DFT results

1. ordered Ta₀.₅Nb₀.₅P in No. 123: GGA-PBE (remark: doubtful) density of states within about 0.2 eV of the Fermi energy 0.748 states/eV per atom, mean Fermi velocity ⟨vF⟩ 6.136 10⁵ m/s
2. Pd-Ni compound PdNi₃ in No. 12, uniaxially strained by +2.4% along [001]: GGA-PBE density of states within about 0.2 eV of the Fermi energy 1.685 states/eV per atom, spin polarisation near the Fermi level -78.80 %, highest spin magnetic moment among all atomic sites 0.737 μB, strain energy 2.756 meV/atom, uniaxial stress σ (positive in tension) 3.189 GPa
3. body-centered cubic V: LDA density of states within about 0.2 eV of the Fermi energy 1.654 states/eV per atom, mean Fermi velocity ⟨vF⟩ 4.257 10⁵ m/s, GH 26.45 GPa, Hill-averaged Young's modulus 76.10 GPa, elastic stiffness c11 315.2 GPa, elastic stiffness c12 153.0 GPa; vs expt.: shear modulus = 46.9 GPa (polycrystal, 295 K, ultrasonic interferometry), Young's modulus = 131 GPa (bcc, average modulus), C11 = 228 GPa (single crystal, 300 K), C12 = 119 GPa (single crystal, 300 K)
4. Pb-Bi compound PbBi in No. 123, biaxial ε∥ = -1%, (110) plane: SCAN density of states within about 0.2 eV of the Fermi energy 0.503 states/eV per atom, mean Fermi velocity ⟨vF⟩ 11.29 10⁵ m/s
5. ZrHf4N5 in Immm: GGA-PBEsol density of states within about 0.2 eV of the Fermi energy 0.287 states/eV per atom
6. As1 Cr1 P1 in No. 12: r²SCAN density of states within about 0.2 eV of the Fermi energy 0.204 states/eV per atom
7. TaWCo6 in P-6m2: GGA-PBEsol density of states within about 0.2 eV of the Fermi energy 0.959 states/eV per atom
8. calcium manganese selenide (CaMnSe₃) in No. 87, biaxial ε∥ = -0.75%, (110) plane: GGA-PBE (remark: not the ground state; doubtful: the cell's symmetry or starting geometry may have kept it from a lower structure) density of states within about 0.2 eV of the Fermi energy 0.319 states/eV per atom, highest spin magnetic moment among all atomic sites 2.933 μB, strain energy 1.082 meV/atom
9. ordered Hf₀.₅Ti₀.₅Cl₃ in No. 149, P = 3 GPa: LDA density of states within about 0.2 eV of the Fermi energy 0.700 states/eV per atom, spin polarisation near the Fermi level 86.78 %, highest spin magnetic moment among all atomic sites 1.044 μB
10. NbWS4 in Cm, -2.4% biaxial strain in the (100) plane: optB88-vdW density of states within about 0.2 eV of the Fermi energy 0.484 states/eV per atom
11. Pt2Mo-type VNi₂ in No. 71, uniaxially strained by -1% along [100]: LDA density of states within about 0.2 eV of the Fermi energy 0.800 states/eV per atom, mean Fermi velocity ⟨vF⟩ 3.760 10⁵ m/s
12. yttrium rhodium silicide (YRh₂Si₂) in No. 139, P = 6 GPa: r²SCAN density of states within about 0.2 eV of the Fermi energy 0.387 states/eV per atom
13. Sb1 Te1 Th1 in No. 129, biaxial ε∥ = -2%, (100) plane: r²SCAN (remark: doubtful) density of states within about 0.2 eV of the Fermi energy 0.420 states/eV per atom
14. Ru-Rh compound RuRh in No. 5, P = 12 GPa: r²SCAN density of states within about 0.2 eV of the Fermi energy 0.871 states/eV per atom
15. Lu-Pd compound LuPd₂ in No. 139: WC density of states within about 0.2 eV of the Fermi energy 0.589 states/eV per atom
16. titanium nickel silicide (Ti₃NiSi₄) in No. 6, uniaxially strained by +0.5% along [010]: r²SCAN density of states within about 0.2 eV of the Fermi energy 0.534 states/eV per atom